Computed values

Task: estimate the LDA+U result for a sheet of CdMnCl4 in C2/m (2 layers).
Answer: largest local magnetic moment (spin contribution) 4.573 μ_B

Q: What does HSE06@PBE give for a Li2TaNbO6(010) slab in No. 38 (thickness t = 13.3 Å)?
A: The EA is 3.53 eV.

Q: What does DFT (LDA) give for a CoNiB2(010) slab in No. 38 (thickness t = 8.8 Å) (remark: doubtful: it includes the strain energy of another functional's geometry)?
A: The γ_surf is 3.33 J m-2.

Task: estimate the WC result for a rhombohedral Bi(0001) slab (thickness t = 7.8 Å) (remark: doubtful: it includes the strain energy of another functional's geometry).
Answer: γ_surf 0.28 J m-2
When Bi (phase not stated) is measured, the mean surface energy is 0.501 J/m² (509 to 518 K).

Task: estimate the AM05 result for a neutral O vacancy (site 4 of 4) in Re3MoO12 in P4/mmm (32-atom cell).
Answer: electronic DOS in a window of about ±0.4 eV centered on the Fermi energy 0.257 states/eV per atom

Task: estimate the DFT-r2SCAN result for a Cd2SeTe(100) slab in No. 129 (thickness t = 8.3 Å).
Answer: ionization energy 5.07 eV

Q: What does PET-OMat-S (machine-learned potential) give for VNbC2 in No. 187?
A: The V/N is 10.5 Å³/atom.

Task: estimate the DFT-PBEsol result for the (10-10) surface of cinnabar CdTe in P3121 (5.2 Å film).
Answer: EA 4.14 eV
In the lab, CdTe (F-43m) shows an electron affinity of 4.28 eV.

Task: estimate the DFT-PBE result for a CdMnTe2(10-10) slab in No. 164 (thickness t = 11.0 Å) (remark: not the ground state).
Answer: mean nearest-neighbour (NN) spacing 2.906 Å, slab thickness between the outermost nuclei 9.880 Å and closest atom–atom distance 2.823 Å

Q: What does PBE+D3(BJ) give for Sn4S7Se in No. 8?
A: The formation energy per atom is -0.51 eV per atom.

Task: estimate the DFT-PBE result for CdZnSn2O6 in No. 146.
Answer: a-axis lattice constant 5.478 Å and c-axis length 14.70 Å

Q: What does DFT-PBE give for Nb6AlIn in No. 200?
A: The electronic DOS in a window of about ±0.4 eV centered on the Fermi energy is 1.298 states/eV per atom and the maximum zone-centre vibrational frequency of the computational cell is 265.9 cm⁻¹.